DFT results

NaLiFe2Sn4O12 (No. 5)
functional: HSE06 hybrid DFT
energy of formation: -1.62 eV/atom

BaPtIn2 (No. 63)
functional: r2SCAN meta-GGA
energy of formation: -0.78 eV/atom

GdInO3 (P63cm)
functional: r2SCAN meta-GGA
energy of formation: -2.79 eV/atom

ZrMo7 (No. 229)
functional: r2SCAN meta-GGA
energy of formation: 0.00 eV/atom

V3CAs (No. 63)
functional: DFT (PBEsol)
energy of formation: -0.60 eV/atom

CrVW2O8 (No. 65)
functional: r2SCAN+U
energy of formation: -2.30 eV/atom

BaSc2(SeO3)4 (No. 2)
functional: r2SCAN+rVV10
energy of formation: -2.04 eV/atom

CaZnGe (No. 187)
functional: r2SCAN meta-GGA
energy of formation: -0.61 eV/atom

FeB-type YCu
functional: r2SCAN meta-GGA
energy of formation: -0.24 eV/atom
measured: YCu (Pm-3m): formation enthalpy = -39 kJ/mol

Li2CaI4 (C2/m)
functional: r2SCAN+rVV10
energy of formation: -1.55 eV/atom

Mg2MnTa2O8 (C2/c)
functional: r2SCAN+U
energy of formation: -3.03 eV/atom

gallium vanadate (No. 63), no spin
functional: r2SCAN meta-GGA
energy of formation: -2.33 eV/atom

tetragonal Mn2Sb (P4/nmm)
functional: r2SCAN meta-GGA
energy of formation: -0.17 eV/atom
measured: formation enthalpy = -7.8 kcal/mol (298 K)

FeCo (No. 123), no spin
functional: r2SCAN meta-GGA
energy of formation: 0.61 eV/atom

titanium trialuminide (No. 139)
functional: r2SCAN meta-GGA
energy of formation: -0.44 eV/atom
measured: TiAl3 (γ, I4/mmm): formation enthalpy = -142.3 kJ/mol

PdAg2 (No. 164)
functional: r2SCAN meta-GGA
energy of formation: -0.06 eV/atom

MgFe2O(PO4)2 (No. 62)
functional: r2SCAN+U
energy of formation: -2.33 eV/atom

Mn2Pd3Sn (No. 12)
functional: r2SCAN meta-GGA
energy of formation: -0.51 eV/atom

Ba2CaP2 (No. 72)
functional: r2SCAN+rVV10
energy of formation: -1.28 eV/atom

La2TiN3 (No. 63)
functional: r2SCAN meta-GGA
energy of formation: -1.51 eV/atom

half-Heusler ScNiSb
functional: r2SCAN meta-GGA
energy of formation: -0.99 eV/atom

LaPd2Al2 (No. 129)
functional: r2SCAN meta-GGA
energy of formation: -0.89 eV/atom

LaZn3Al (No. 107)
functional: r2SCAN meta-GGA
energy of formation: -0.42 eV/atom

Ba3PdIn2 (No. 15)
functional: r2SCAN meta-GGA
energy of formation: -0.54 eV/atom

beta-K2SO4-type Cs2SeO4 (Pnma)
functional: r2SCAN meta-GGA
energy of formation: -1.56 eV/atom
measured: formation enthalpy = -1140.4 kJ/mol (298 K, solution calorimetry)

Na2BaTa2O7 (No. 139)
functional: r2SCAN meta-GGA
energy of formation: -2.94 eV/atom

Ga2AlN3 (No. 36)
functional: r2SCAN meta-GGA
energy of formation: -0.98 eV/atom

YMoFe11 (No. 44)
functional: r2SCAN meta-GGA
energy of formation: 0.05 eV/atom

Pt2HfSi (No. 63)
functional: r2SCAN meta-GGA
energy of formation: -1.10 eV/atom

Zr5Ir3 (No. 193)
functional: r2SCAN meta-GGA
energy of formation: -0.81 eV/atom

Heusler Pd2MnGe (No. 225)
functional: r2SCAN meta-GGA
energy of formation: -0.42 eV/atom

Cu5V2O10 (P21/c)
functional: r2SCAN+U
energy of formation: -1.45 eV/atom